{"compound": "ZrSeS₄", "space_group": "P2/m", "method": "rVV10", "Hill shear modulus [GPa]": 22.33, "polycrystalline Young's modulus (Hill) [GPa]": 55.89, "isotropic Poisson ratio (VRH)": 0.251}
{"compound": "MgLiSc₄", "space_group": "P1̄", "method": "PBEsol", "Hill shear modulus [GPa]": 25.61, "polycrystalline Young's modulus (Hill) [GPa]": 64.94, "isotropic Poisson ratio (VRH)": 0.268, "polycrystalline P-wave velocity [km s⁻¹]": 5.572, "speed of sound (shear waves, polycrystal) [km s⁻¹]": 3.138, "Debye temperature from elastic constants [K]": 368.4}
{"compound": "MgAgZn2", "space_group": "P4/mmm", "method": "SevenNet-0 (machine-learned potential)", "Hill shear modulus [GPa]": 9.77, "polycrystalline Young's modulus (Hill) [GPa]": 27.82, "c11 [GPa]": 67.56, "c12 [GPa]": 57.18, "c13 [GPa]": 52.28, "c33 [GPa]": 87.79}
{"compound": "CsO₄Br", "space_group": "F4̄3m", "method": "LDA", "Hill shear modulus [GPa]": 12.11, "polycrystalline Young's modulus (Hill) [GPa]": 31.53, "c11 [GPa]": 50.63, "c12 [GPa]": 14.44, "c44 [GPa]": 9.20}
{"compound": "Tl₂H₂TeSe", "space_group": "P1̄", "method": "SevenNet-l3i5+D3(BJ) (machine-learned potential)", "Hill shear modulus [GPa]": 3.02, "polycrystalline Young's modulus (Hill) [GPa]": 8.38, "highest Γ-point phonon frequency of the simulation cell [cm-1]": 4085, "excess enthalpy over a mechanical mixture of P1̄ TlHSe and P1̄ TlHTe [meV atom⁻¹]": 4.969, "isotropic Poisson ratio (VRH)": 0.387, "polycrystalline P-wave velocity [km s⁻¹]": 1.611}
{"compound": "Al₄CdMgO₈", "space_group": "F4̄3m", "method": "PBEsol", "Hill shear modulus [GPa]": 80.54, "polycrystalline Young's modulus (Hill) [GPa]": 211.4, "c11 [GPa]": 250.9, "c12 [GPa]": 156.4, "c44 [GPa]": 115.1}
{"compound": "GaSrAs", "space_group": "P3m1", "method": "PBEsol", "Hill shear modulus [GPa]": 23.92, "polycrystalline Young's modulus (Hill) [GPa]": 61.06, "c11 [GPa]": 84.09, "c12 [GPa]": 28.99, "c13 [GPa]": 33.76}
{"compound": "NbSiC2", "space_group": "R3m", "method": "PET-MAD-S 1.6 (machine-learned potential)", "Hill shear modulus [GPa]": 98.32, "polycrystalline Young's modulus (Hill) [GPa]": 253.2, "c11 [GPa]": 354.2, "c12 [GPa]": 77.91, "c13 [GPa]": 135.9, "c33 [GPa]": 391.7}
{"compound": "TlGa3Al2Sb6", "space_group": "P3m1", "method": "PBEsol", "Hill shear modulus [GPa]": 26.29, "polycrystalline Young's modulus (Hill) [GPa]": 66.86, "c11 [GPa]": 87.26, "c12 [GPa]": 32.88, "c13 [GPa]": 23.83, "c33 [GPa]": 103.7}
{"compound": "RbCl", "space_group": "R3m", "experimental value": "RbCl (Fm-3m): shear modulus 7.63 GPa, Young's modulus 19 GPa (polycrystal, 298 K), longitudinal speed of sound 3.08 km/s (at 298 K); RbCl (rock salt, Fm-3m): Poisson's ratio 0.299 (298 K, Hill average from single-crystal stiffnesses, ultrasonic pulse)", "method": "r2SCAN", "Hill shear modulus [GPa]": 7.66, "polycrystalline Young's modulus (Hill) [GPa]": 19.93, "energy difference ΔE vs. the rock salt (B1) structure [meV atom⁻¹]": 24.20, "isotropic Poisson ratio (VRH)": 0.300, "polycrystalline P-wave velocity [km s⁻¹]": 3.105}
{"compound": "CdCaF₄", "space_group": "P4/mmm", "method": "PBEsol", "Hill shear modulus [GPa]": 35.90, "polycrystalline Young's modulus (Hill) [GPa]": 95.95, "highest Γ-point phonon frequency of the simulation cell [cm-1]": 393.5, "excess enthalpy over a mechanical mixture of Fm3̄m CaF₂ and Fm3̄m CdF₂ [meV atom⁻¹]": 2.369, "isotropic Poisson ratio (VRH)": 0.337, "polycrystalline P-wave velocity [km s⁻¹]": 5.520}
{"compound": "Ga₅N₃O₃", "space_group": "Pmm2", "method": "MACE-MPA-0 (machine-learned potential)", "Hill shear modulus [GPa]": 42.11, "polycrystalline Young's modulus (Hill) [GPa]": 110.2, "highest Γ-point phonon frequency of the simulation cell [cm-1]": 779.2, "isotropic Poisson ratio (VRH)": 0.309, "polycrystalline P-wave velocity [km s⁻¹]": 5.428, "speed of sound (shear waves, polycrystal) [km s⁻¹]": 2.853}
{"compound": "CdHg3ZnS5", "space_group": "R3m", "method": "PET-OMat-S (machine-learned potential)", "Hill shear modulus [GPa]": 18.07, "polycrystalline Young's modulus (Hill) [GPa]": 48.66, "c11 [GPa]": 79.72, "c12 [GPa]": 38.26, "c13 [GPa]": 37.00, "c33 [GPa]": 92.92}
{"compound": "GaAuS₂", "space_group": "Cc", "method": "r2SCAN", "Hill shear modulus [GPa]": 18.68, "polycrystalline Young's modulus (Hill) [GPa]": 46.97, "isotropic Poisson ratio (VRH)": 0.257, "polycrystalline P-wave velocity [km s⁻¹]": 3.019, "speed of sound (shear waves, polycrystal) [km s⁻¹]": 1.727}
{"compound": "Sn₃CdSr₂", "space_group": "Cm", "method": "MACE-MPA-0 (machine-learned potential)", "Hill shear modulus [GPa]": 12.74, "polycrystalline Young's modulus (Hill) [GPa]": 33.82, "isotropic Poisson ratio (VRH)": 0.327, "polycrystalline P-wave velocity [km s⁻¹]": 2.931, "speed of sound (shear waves, polycrystal) [km s⁻¹]": 1.487, "Debye temperature from elastic constants [K]": 158.1}
{"compound": "Zn₃Be₂S₃Te₂", "space_group": "R3m", "method": "PET-MAD-S 1.6 (machine-learned potential)", "Hill shear modulus [GPa]": 34.99, "polycrystalline Young's modulus (Hill) [GPa]": 88.82, "c11 [GPa]": 108.3, "c12 [GPa]": 42.63, "c13 [GPa]": 34.46, "c33 [GPa]": 139.9}
{"compound": "Zr₂Nb₃Sc", "space_group": "P6̄2m", "method": "SevenNet-l3i5 (machine-learned potential)", "Hill shear modulus [GPa]": 20.21, "polycrystalline Young's modulus (Hill) [GPa]": 57.58, "c11 [GPa]": 150.4, "c12 [GPa]": 114.2, "c13 [GPa]": 112.6, "c33 [GPa]": 161.2}
{"compound": "RhNaTe₂", "space_group": "R3̄m", "method": "LDA", "Hill shear modulus [GPa]": 23.20, "polycrystalline Young's modulus (Hill) [GPa]": 59.94, "c11 [GPa]": 113.6, "c12 [GPa]": 40.20, "c13 [GPa]": 29.94}
{"compound": "AgTiSc", "space_group": "P4/nmm", "method": "PET-OMAD-S (machine-learned potential)", "Hill shear modulus [GPa]": 40.68, "polycrystalline Young's modulus (Hill) [GPa]": 105.8, "c11 [GPa]": 130.4, "c12 [GPa]": 49.62, "c13 [GPa]": 78.47, "c33 [GPa]": 123.5}
{"compound": "Ni₂RuMo", "space_group": "I4/mmm", "method": "PET-OMat-S (machine-learned potential)", "Hill shear modulus [GPa]": 109.5, "polycrystalline Young's modulus (Hill) [GPa]": 284.4, "c11 [GPa]": 341.8, "c12 [GPa]": 205.6, "c13 [GPa]": 173.1, "c33 [GPa]": 331.7}
{"compound": "Zn₄BeSe₂Te₃", "space_group": "Cm", "method": "SevenNet-l3i5 (machine-learned potential)", "Hill shear modulus [GPa]": 21.48, "polycrystalline Young's modulus (Hill) [GPa]": 56.00, "isotropic Poisson ratio (VRH)": 0.303, "polycrystalline P-wave velocity [km s⁻¹]": 3.820, "speed of sound (shear waves, polycrystal) [km s⁻¹]": 2.029, "Debye temperature from elastic constants [K]": 228.4}
{"compound": "Ba₄N₂FI", "space_group": "R3̄m", "method": "PET-MAD-S 1.6 (machine-learned potential)", "Hill shear modulus [GPa]": 23.12, "polycrystalline Young's modulus (Hill) [GPa]": 58.58, "c11 [GPa]": 71.71, "c12 [GPa]": 26.66, "c13 [GPa]": 26.23, "c33 [GPa]": 75.60}
{"compound": "alpha-MgH₂", "system": "under an applied pressure of 3 GPa", "method": "PBEsol", "Hill shear modulus [GPa]": 25.50, "polycrystalline Young's modulus (Hill) [GPa]": 67.35, "c11 [GPa]": 69.44, "c12 [GPa]": 62.41, "c13 [GPa]": 40.82}
{"compound": "HfNb3CN3", "space_group": "Amm2", "method": "SevenNet-l3i5 (machine-learned potential)", "Hill shear modulus [GPa]": 119.7, "polycrystalline Young's modulus (Hill) [GPa]": 314.6, "isotropic Poisson ratio (VRH)": 0.314, "polycrystalline P-wave velocity [km s⁻¹]": 6.887, "speed of sound (shear waves, polycrystal) [km s⁻¹]": 3.584, "Debye temperature from elastic constants [K]": 530.7}
{"compound": "Al₃PAs₂", "space_group": "P6₃mc", "method": "PET-MAD-S 1.6 (machine-learned potential)", "Hill shear modulus [GPa]": 42.62, "polycrystalline Young's modulus (Hill) [GPa]": 106.9, "c11 [GPa]": 135.7, "c12 [GPa]": 49.15, "c13 [GPa]": 31.66, "c33 [GPa]": 156.9}
{"compound": "InCd₂LiSe₄", "space_group": "I4̄2m", "method": "PET-MAD-S 1.6+D3(BJ) (machine-learned potential)", "Hill shear modulus [GPa]": 15.00, "polycrystalline Young's modulus (Hill) [GPa]": 40.20, "c11 [GPa]": 52.51, "c12 [GPa]": 34.21, "c13 [GPa]": 37.06, "c33 [GPa]": 54.79}
{"compound": "Al₂AuPt", "space_group": "Fm3̄m", "method": "PET-OMAD-S (machine-learned potential)", "Hill shear modulus [GPa]": 29.67, "polycrystalline Young's modulus (Hill) [GPa]": 83.77, "c11 [GPa]": 172.8, "c12 [GPa]": 150.7, "c44 [GPa]": 56.03, "isotropic Poisson ratio (VRH)": 0.412}
{"compound": "GaIrTaLi", "space_group": "F4̄3m", "method": "PET-OMat-S (machine-learned potential)", "Hill shear modulus [GPa]": 84.90, "polycrystalline Young's modulus (Hill) [GPa]": 220.6, "c11 [GPa]": 245.3, "c12 [GPa]": 151.6, "c44 [GPa]": 126.3, "isotropic Poisson ratio (VRH)": 0.299}
{"compound": "ZrTiVSi6", "space_group": "Cm", "method": "PET-OMAD-S (machine-learned potential)", "remark": "doubtful: it relaxed to a cell whose proportions differ from the given one's by over 8%", "Hill shear modulus [GPa]": 40.19, "polycrystalline Young's modulus (Hill) [GPa]": 109.7, "isotropic Poisson ratio (VRH)": 0.364, "polycrystalline P-wave velocity [km s⁻¹]": 6.386, "speed of sound (shear waves, polycrystal) [km s⁻¹]": 2.951, "Debye temperature from elastic constants [K]": 407.4}
{"compound": "Zn₄CdMg₃S₈", "space_group": "P3m1", "method": "PET-OMAD-S (machine-learned potential)", "Hill shear modulus [GPa]": 22.87, "polycrystalline Young's modulus (Hill) [GPa]": 61.42, "c11 [GPa]": 97.59, "c12 [GPa]": 51.53, "c13 [GPa]": 42.93, "c33 [GPa]": 115.4}
{"compound": "Fe2Cu3", "space_group": "I4/mmm", "method": "EAM (force field)", "Hill shear modulus [GPa]": 37.92, "polycrystalline Young's modulus (Hill) [GPa]": 103.6, "c11 [GPa]": 214.8, "c12 [GPa]": 53.72, "c13 [GPa]": 116.8, "c33 [GPa]": 152.5}
{"compound": "NbIr4", "space_group": "I4/m", "method": "PET-OMat-S (machine-learned potential)", "Hill shear modulus [GPa]": 169.5, "polycrystalline Young's modulus (Hill) [GPa]": 425.7, "c11 [GPa]": 498.8, "c12 [GPa]": 165.2, "c13 [GPa]": 209.1, "c33 [GPa]": 452.7}